First-principles data

| compound | space group | system | method | bulk modulus [GPa] | lab value |
|---|---|---|---|---|---|
| tetragonal HfZr2N3 | I4/mmm | - | r²SCAN | 266 | - |
| cubic WNbMo2 | Fm-3m | - | r²SCAN | 260 | - |
| tetragonal ordered Sc0.75Al0.25N | I4/mmm | - | GGA-PBEsol | 219 | - |
| rhombohedral NaLaS2 | R-3m | - | GGA-PBEsol | 42 | - |
| hexagonal LuCo3B2 | P6/mmm | - | GGA-PBEsol | 235 | - |
| rock-salt SnSb | Fm-3m | - | r²SCAN | 57 | - |
| B1 SrTe | - | - | GGA-PBE | 32 | bulk modulus = 40 GPa (powder, high-pressure X-ray diffraction) |
| rhombohedral MgGeO2 | R-3m | - | SevenNet-l3i5 (machine-learned potential) | 186 | - |
| tetragonal RuCoNiAl3 | P4mm | - | PET-OMAD-S (machine-learned potential) | 178 | - |
| rhombohedral AlBNAs | R3m | - | PET-OMat-S (machine-learned potential) | 142 | - |
| cubic ordered ZnSe0.25S0.75 | P-43m | - | GGA-PBEsol | 75 | - |
| B2 ScAg | - | - | PET-OMAD-S (machine-learned potential) | 85 | - |
| hexagonal NbMoCo6 | P-6m2 | - | GGA-PBEsol | 281 | - |
| rhombohedral KYS2 | R-3m | - | GGA-PBEsol | 47 | - |
| zinc-blende CdTe | F-43m | +2.4% biaxial strain in the (001) plane | GGA-PBEsol | 38 | CdTe (zincblende, F-43m): bulk modulus = 42 GPa (powder, high-pressure XRD) |
| trigonal VWCN | P3m1 | - | GGA-PBEsol | 369 | - |
| cubic Cs2AgInBr6 | - | keeping the Cs2AgBiBr6 lattice | PET-OMAD-S (machine-learned potential) | 19 | - |
| CsCl-type CoGa | - | - | r²SCAN | 203 | - |
| PbAs2O6 | P-31m | - | GGA-PBEsol | 124 | - |
| YSc3Ni4Bi4 | P-43m | - | PET-OMAD-S (machine-learned potential) | 94 | - |
| tetragonal Ti2HfC3 | I4/mmm | - | PET-OMAD-S (machine-learned potential) | 242 | - |
| Al | - | pressurized to 2.5 GPa | GGA-PBE | 90 | Al (Fm-3m) at ambient pressure: bulk modulus = 72.2 GPa (300 K) |
| NbRuSb half-Heusler | - | - | GGA-PBEsol | 186 | - |
| beta-PdCu | - | - | PET-OMAD-S (machine-learned potential) | 168 | - |